When RuZnLaSrO₆ (#7) is calculated with r2SCAN, the electron mass (at 8° from the normal to the ab plane) is 9.6 m_e, the electron mass (at 8° from a) is 22 m_e and the electron mass (along b) is 23 m_e.

We ran r²SCAN+rVV10 on Au₄Ba₃P₂ (#12) and found that its reflectance (450 nm) is 43 %, its reflectance (550 nm) is 40 %, its reflectance (633 nm) is 37 % and its reflectance (650 nm) is 38 %.

We ran r2SCAN on Pt₁₂CoFe₆ (#148) and found that its sizes of spin moments (with spin-orbit coupling, Fe) is 3.36 μB, its sizes of spin moments (with spin-orbit coupling, Co) is 2.25 μB, its sizes of spin moments (with spin-orbit coupling, Pt) is 0.38 μB and its net spin moment (with spin-orbit coupling) is 26.13 μB per formula unit.

We ran r2SCAN on InIrCa (#189) and found that its volume is 21.6 Å³/atom.

We ran r2SCAN on Co₃Mn (#59) and found that its density is 8.27 g/cm³.

When In₃K₂RbI₆ (#12) is calculated with r²SCAN+rVV10, the electrons per atom (filled shells, Rb 4p) is 6.0, the band centre from the valence band top (filled shells, Rb 4p) is -10.49 eV, the electrons per atom (filled shells, K 3p) is 6.0, the band centre from the valence band top (filled shells, K 3p) is -13.40 eV, the electrons per atom (filled shells, In 5s) is 2.0 and the band centre from the valence band top (filled shells, In 5s) is -2.56 eV.

When CeNiAl4 (Cmcm) is calculated with r2SCAN, the largest spin moment within a sphere is 0.79 μB.

When Ga₁₀NiLa₃ (#47) is calculated with r2SCAN, the interband ε2 (3 eV) is 19 and the interband ε2 (5 eV) is 8.3.

When Pt₂Ta (#63) is calculated with r2SCAN, the volume is 16.1 Å³/atom. In the lab, it shows a volume of 15.90 Å³/atom (diffraction).

When ZnNiSb₂ (#164) is calculated with r2SCAN, the reflectance (450 nm) is 53 %, the reflectance (550 nm) is 61 %, the reflectance (633 nm) is 69 % and the reflectance (650 nm) is 70 %.

When Au₂NiSb₆ (#162) is calculated with r²SCAN+rVV10, the shear modulus is 36.7 GPa, the Young's modulus is 96.1 GPa, the Poisson ratio is 0.31, the density is 8.94 g/cm³, the hydrostatic bulk modulus is 83.3 GPa and the universal anisotropy index is 0.62.

We ran r²SCAN+rVV10 on Bi₂AgPtBa (#129) and found that its states at Fermi level with spin-orbit coupling is 0.25 per eV per atom.

When Pt₅Rh₃ (#123) is calculated with r2SCAN, the permittivity at 633 nm (ε1) is -25 and the permittivity at 633 nm (ε2) is 26.

When Zn₃CaFr₂F₁₂ (#166) is calculated with r2SCAN, the states at Fermi level with spin-orbit coupling is 0.28 per eV per atom.

We ran r2SCAN on half-Heusler MgPdSb (F-43m) and found that its formation energy is -0.67 eV/atom.

When KAgCl4 (C2/c) is calculated with r²SCAN+rVV10, the nearest neighbours (Ag–Cl) is 2.30 Å and the nearest neighbours (K–Cl) is 3.22 Å.